crystal  symmetry  system  experimental value  theory  computed VBM–CBM gap [eV]
Cr2ZrWO8  P2  -  -  r2SCAN meta-GGA  1.47
CsZn4P3  R-3m  -  -  HSE06 hybrid DFT  1.01
BiHgO2I  Pbcn  -  -  HSE06 hybrid DFT  2.19
1T-ZrS2  P-3m1  start: r²SCAN  band gap 1.68 eV (1T octahedral layered)  GW (G₀W₀@r²SCAN)  1.94
Cs2AuInBr6  Fm-3m  -  -  HSE06 hybrid DFT  0.00
LuZnScTe4  Imma  -  -  HSE06 hybrid DFT  0.23
PbCO3  P213  -  PbCO3 (Pnma): band gap 4.4 eV  HSE06 hybrid DFT  4.89
CsAuTe  Cmcm  -  -  HSE06 with spin-orbit coupling  2.42
PbNb(BF4)F6  P1  -  -  HSE06 hybrid DFT  6.24
CuSCN  P63mc  -  band gap 3.6 eV  r2SCAN meta-GGA  2.17
SrNi3O6  Cm  -  -  r²SCAN+rVV10  0.66
Ba5H8Cl2  R3m  -  -  HSE06 hybrid DFT  1.52